First-principles data

When AcMn2H6 (space group P6/mmm, hexagonal) is calculated with DFT (r2SCAN), the magnetic moment per atom is 0.0 Bohr magnetons per atom.
When MnPtGa (P63/mmc) is measured, the saturation moment per atom is 1.1 μB (single crystal, 2 K, SQUID-VSM magnetometry). We ran DFT (r2SCAN) on hexagonal MnPtGa and found that its magnetic moment per atom is 1.4 Bohr magnetons per atom.
When Ni3Rh7 (space group C2/m, monoclinic) is calculated with DFT (r2SCAN), the magnetic moment per atom is 0.6 Bohr magnetons per atom.
We ran r2SCAN+U on MgCr2Ge4O12 (space group C2, monoclinic) and found that its magnetic moment per atom is 0.3 Bohr magnetons per atom.